Formula, Space group, System, Theory, Remark, Result, experiment
monoclinic GeHf₂O₆, "C2, No. 5", -, DFT-LDA, -, mean electron effective mass 0.69 electron masses, -
rock-salt PbSe, -, -0.8% uniaxial strain along [110], DFT-LDA, -, volume 27 Å³ per atom, unstrained PbSe (Fm-3m): volume = 28.71 Å³/atom (diffraction)
Al2NP, P3m1, at 10 GPa, DFT (PBEsol), -, volume 14 Å³ per atom, -
orthorhombic ordered BaZr₀.₅Ti₀.₅O₃, "Pmm2, No. 25", +0.75% uniaxial strain along [001], DFT (PBEsol), -, mean electron effective mass 0.74 electron masses, -
Mo2Se2STe, -, sheet, rSCAN, doubtful, electron affinity 3.6 eV, -
trigonal Sn₂Si₄C₅Ge, "P3m1, No. 156", -2% biaxial strain in the (0001) plane, rev-vdW-DF2, -, "density of states within about 0.4 eV of the Fermi level 0.142 states/eV per atom; energy relative to the unstrained cell 14.23 meV/atom; mean in-plane stress, positive in tension -8.369 GPa", -
CdCl2-type NiO₂, -, started as C2/m, DFT-LDA, -, energy relative to the I4/m structure -22.48 meV/atom, -
In5PAs4, I-4, -1% biaxial strain in the (001) plane, GFN1-xTB (tight binding), without LO-TO splitting, highest zone-center phonon frequency 331 cm⁻¹, -
tetragonal Fe₂Co₃Ni₂, "I4mm, No. 107", -, PET-OMat-S (machine-learned potential), -, volume 11 Å³ per atom, -
ceria (CeO₂), "Fm3̄m, No. 225", +1.5% biaxial strain in the (111) plane, LAK, -, "energy relative to the unstrained cell 3.343 meV/atom; mean in-plane stress, positive in tension 2.858 GPa", -
rhombohedral Bi₂RuFeO₆, "R3, No. 146", -1.5% biaxial strain in the (0001) plane, DFT (PBE), -, strain normal to the (0001) plane 2.364 %, -
β-NaS, -, -0.5% uniaxial strain along [0001], DFT (PBE), doubtful, mean electronic relative permittivity 4.080; long-wavelength refractive index (mean over directions) 2.020, -